DFT results

| formula | symmetry | method | result | measured |
|---|---|---|---|---|
| Zn5Se4Te | R3m | PET-OMat-S (machine-learned potential) | GH 26.04 GPa; Hill-averaged Young's modulus 66.98 GPa; Poisson's ratio νH in the Hill approximation 0.286; polycrystalline longitudinal sound velocity 4.105 km/s; transverse acoustic velocity vT in polycrystalline form 2.246 km/s; elastic-constant Debye temperature TD 255.8 K | - |
| ilmenite-type CaSnO₃ | - | SevenNet-0 (machine-learned potential) | GH 52.33 GPa; Hill-averaged Young's modulus 137.3 GPa; elastic stiffness c11 215.0 GPa; elastic stiffness c12 108.0 GPa; elastic stiffness c13 74.00 GPa; elastic stiffness c33 168.4 GPa | CaSnO3 (Pnma): shear modulus = 88 GPa (powder, ultrasonic interferometry) |
| PdNiAg₂ intermetallic | Pmmm, orthorhombic | PET-OMat-S (machine-learned potential) | GH 37.95 GPa; Hill-averaged Young's modulus 103.5 GPa; Poisson's ratio νH in the Hill approximation 0.364; polycrystalline longitudinal sound velocity 4.155 km/s; transverse acoustic velocity vT in polycrystalline form 1.919 km/s; elastic-constant Debye temperature TD 259.0 K | - |
| cadmium manganese selenide (CdMnSe₂) | R3m, rhombohedral | MACE-MPA-0+D3(BJ) (machine-learned potential) | GH 10.58 GPa; Hill-averaged Young's modulus 29.39 GPa; elastic stiffness c11 66.77 GPa; elastic stiffness c12 40.53 GPa; elastic stiffness c13 31.23 GPa; elastic stiffness c33 59.80 GPa | - |